DFT results

| crystal | space group | case | method | remark | result | lab value |
|---|---|---|---|---|---|---|
| Ta2TiHfSi8 | P2, No. 3 | shear strain of +2.25% between the [001] and [010] directions | DFT-r2SCAN | - | N(E) within ~0.4 eV of EF 0.251 states/eV per atom; elastic strain energy 2.489 meV/atom; shearing stress 2.350 GPa | - |
| GdFeO3-type RuSrO3 | - | - | DFT-PBEsol | - | N(E) within ~0.4 eV of EF 0.514 states/eV per atom; spin polarization ratio near the Fermi energy -18.09 %; maximum site-projected spin moment 1.124 μ_B | ordered moment 1.4 μB (for Ru, at a low temperature, by neutron diffraction, on a powder) |
| MnCr6Al6 | Immm | - | PBEsol+SOC | - | N(E) within ~0.4 eV of EF 0.842 states/eV per atom; maximum site-projected spin moment 3.359 μ_B; maximum on-site orbital magnetic moment (absolute value) 0.019 μ_B | - |
| AlPd3Mn2 | P4mm, No. 99 | AFM, alternating (110) planes | DFT-PBEsol | - | N(E) within ~0.4 eV of EF 0.666 states/eV per atom; maximum site-projected spin moment 3.703 μ_B; energy difference ΔE with respect to the ferromagnetically initialised state 50.34 meV per Mn atom | - |
| ScNb2O6 | P21/c | - | DFT-HSE06 | - | N(E) within ~0.4 eV of EF 0.249 states/eV per atom | - |
| NiPtZr2Si4 | Cmc21, No. 36 | Cmc21 ordering, 100% unlike pairs | DFT (LDA) | - | N(E) within ~0.4 eV of EF 0.519 states/eV per atom | - |
| Ag2ScO4 | I41/a, No. 88 | uniaxial strain ε = +1.5% along [001] | DFT (LDA) | doubtful: the average over energy may be far from the value at the Fermi level itself, and can even change the other way | N(E) within ~0.4 eV of EF 0.516 states/eV per atom | - |
| CuAu-I-type MnPt | - | +1% biaxial strain parallel to (100) | HSE03 | doubtful: the run may have ended in a false, metastable or unconverged electronic or spin state | N(E) within ~0.4 eV of EF 0.288 states/eV per atom | - |